With DFT-PBEsol, we obtain for intermetallic TiCo5 [Cmmm, orthorhombic] a calculated band gap of 0.00 eV.
With DFT-PBEsol, we obtain for a (110) film of MgYPt2 (about 7 Å thick, with In for the outermost Mg) a calculated band gap of 0.00 eV.
Calculations on the (10-11) surface of Cu2SnP2 [P-3m1] (8.8 Å film) with DFT-HSE06 yield a calculated band gap of 0.00 eV.
With DFT-HSE06, we obtain for the (11-20) surface of zirconium ruthenium aluminum carbide (Zr4RuAlC2) [P-6m2, hexagonal] (6.5-Å-thick slab) a calculated band gap of 0.00 eV.
Calculations on SnO2 [Pnma] with DFT-r2SCAN yield a calculated band gap of 2.17 eV. Experimentally, SnO2 (P42/mnm) has a band gap of 3.6 eV (300 K, optical).
With PBEsol+DMFT, we obtain for intermetallic IrNiSn4 [P4/mmm, tetragonal] a calculated band gap of 0.00 eV.
With r²SCAN+D3(BJ), we obtain for a 2D sheet of SbSeCl [P3m1, trigonal] (thickness of 4 layers) a calculated band gap of 0.00 eV.
Calculations on Nb3Ru4Cu [I4/mmm] with DFT-HSE06 yield a calculated band gap of 0.00 eV.
Calculations on Ba2Pb2Hf3ZrO12 [P-4m2, tetragonal] with GW (G₀W₀@HSE06) yield a calculated band gap of 4.12 eV.
Calculations on intermetallic Pd2Au2AgCu2 [C2/m, monoclinic] with HSEsol yield a calculated band gap of 0.00 eV.
With DFT-HSE06, we obtain for the (11-20) surface of copper hafnium phosphide (Cu2HfP2) [P-3m1, trigonal] (9.4-Å-thick slab) a calculated band gap of 0.00 eV.
With HISS, we obtain for a (11-20)-oriented Ti4AlC2S surface [P-6m2, hexagonal] (6.2-Å-thick slab) a calculated band gap of 0.00 eV.